formula & symmetry & system & experiment & method & remark & average volume per atom [Å³/atom] \\
\hline
La2YLuO6 & P3m1 & -3% biaxial strain in the (0001) plane & - & PBEsol & - & 14.0 \\
W6CdPbSe6 & P-6, #174 & - & - & PET-OMat-S (machine-learned potential) & - & 22.2 \\
ordered Sn0.2Ge0.8S0.2Se0.8 & C2/m, #12 & (001) in-plane biaxial strain of +1.5% & - & rev-vdW-DF2 & - & 24.1 \\
PaIr3 & Pm-3m & -1.2% biaxial strain in the (001) plane & unstrained PaIr3 (Pm-3m): volume 16.57 Å³/atom (diffraction) & r²SCAN & - & 16.5 \\
ordered Ge0.875Sn0.125 & P3m1, #156 & (0001) in-plane biaxial strain of -3% & - & PBE & - & 24.2 \\
alpha-quartz SiO2 & P3221 & - & volume 12.56 Å³/atom (298 K, diffraction) & AM05 & - & 12.3 \\
ordered Pt2In0.5Ga0.5 & P-6m2, #187 & - & - & LDA & - & 15.4 \\
Ni2Si & P-62m, #189 & - & Ni2Si (P63/mmc): volume 10.22 Å³/atom (diffraction) & PBEsol & - & 10.7 \\
Ag3VO4 & P-1 & - & Ag3VO4 (C2/c): volume 14.55 Å³/atom (153 K, diffraction) & PBEsol & doubtful: it relaxed to a cell whose proportions differ from the given one's by over 8% & 14.0 \\
BaMnSb2 & I4/mmm, #139 & under uniaxial strain of -0.75% in the [110] direction & unstrained BaMnSb2 (I4/mmm): volume 31.22 Å³/atom (diffraction) & PBEsol & - & 28.6 \\
ordered Sn0.5Ge0.25Si0.25 & P-4m2, #115 & (001) in-plane biaxial strain of -0.5% & - & GFN1-xTB (tight binding) & - & 27.8 \\
Sc4AlGaN6 & C2/m & +2.4% biaxial strain in the (001) plane & - & PET-OMat-S (machine-learned potential) & - & 11.2 \\
cubic Laves phase CaRh2 & - & external pressure of 2.5 GPa & - & PBEsol & - & 16.9 \\
BaZnF2Cl2 & R-3m, #166 & - & - & PBEsol & - & 23.0 \\
Co2Al13Cd & Amm2, #38 & (001) in-plane biaxial strain of +1% & - & PBE & - & 16.6 \\
FeB-type TiB & - & - & volume 10.67 Å³/atom (diffraction) & SevenNet-0 (machine-learned potential) & - & 10.6 \\
Al2AsPO8 & P222 & -1.6% biaxial strain in the (100) plane & - & PBE+D3(BJ) & - & 14.2 \\
WTiO4 & Cmmm, #65 & - & - & PET-MAD-S 1.6 (machine-learned potential) & - & 10.8 \\
Sn3Ge6Si & R3m & -1% biaxial strain in the (0001) plane & - & PBEsol & - & 25.6 \\
PbZnS2 & P-4m2, #115 & - & - & BLYP & - & 28.8 \\
YZrPt4 & F-43m, #216 & - & - & SevenNet-l3i5 (machine-learned potential) & - & 18.4 \\
Ag2CuSn & Pmn2_1, #31 & external pressure of 8 GPa & - & PBE & - & 16.8 \\
BN & P-6m2, #187 & (0001) in-plane biaxial strain of +4.5% & unstrained BN (F-43m): volume 5.91 Å³/atom (diffraction) & LDA & - & 9.2 \\
Sc3W3Bi2 & Amm2, #38 & external pressure of 2 GPa & - & PBE & - & 20.8 \\